First-principles data

InPbSeI (#11) by DFT-HSE06 => theoretical bandgap 0.68 eV
Ga6LiSi (#36) by DFT-HSE06 => theoretical bandgap 1.27 eV
GeSe (#156) by r²SCAN+D4 => theoretical bandgap 0.35 eV [lab value: GeSe (Pnma): band gap 1.0 eV (single crystal, optical absorption)]
Ga2In4Sr3As6 (#186) by DFT-r2SCAN => theoretical bandgap 0.20 eV
Ruddlesden-Popper SnBa2O4 (#139) by DFT-HSE06 => theoretical bandgap 4.44 eV
N2O2B3F11 (#5) by r²SCAN+rVV10 => theoretical bandgap 3.42 eV
Be2N5H3B4F4 (#143) by TASK => theoretical bandgap 6.39 eV
Sn3LaKTe5 (#160) by HSE06+D3 => theoretical bandgap 0.62 eV
ReB3 (#164) by DFT-r2SCAN => theoretical bandgap 0.00 eV
WCs2Se4 (#62) by DFT-HSE06 => theoretical bandgap 2.26 eV
Ag2CuGe2Si3P6 (#121) by DFT-r2SCAN => theoretical bandgap 0.61 eV
GePS (Pnma) by DFT-HSE06 => theoretical bandgap 1.46 eV
Cr2MnO6 (#136) by DFT-r2SCAN => theoretical bandgap 0.00 eV
NiRaO3 (#166) by DFT-HSE06 => theoretical bandgap 1.59 eV
Ru2SrH6 (#227) by DFT-HSE06 => theoretical bandgap 1.94 eV
defect chalcopyrite Al2HgTe4 by DFT-HSE06 => theoretical bandgap 1.96 eV
NdCs3Sb2O6 (#164) by DFT-HSE06 (remark: 4f levels left out) => theoretical bandgap 3.94 eV
Be3SiAs2Te2 (#35) by DFT-HSE06 => theoretical bandgap 1.02 eV
BiLa4O4I (#123) by DFT-HSE06 => theoretical bandgap 0.00 eV
HfSe2S (#11) by DFT-HSE06 => theoretical bandgap 1.07 eV
TiZr3Ba4O12 (#123) by DFT-HSE06 => theoretical bandgap 3.33 eV
BaNa2O (#129) by DFT-r2SCAN => theoretical bandgap 0.00 eV
NaPbZrVO6 (R3m) by DD-RSH-CAM with spin-orbit coupling => theoretical bandgap 3.51 eV
La4PbSi3O13 (#173) by DFT-r2SCAN => theoretical bandgap 4.99 eV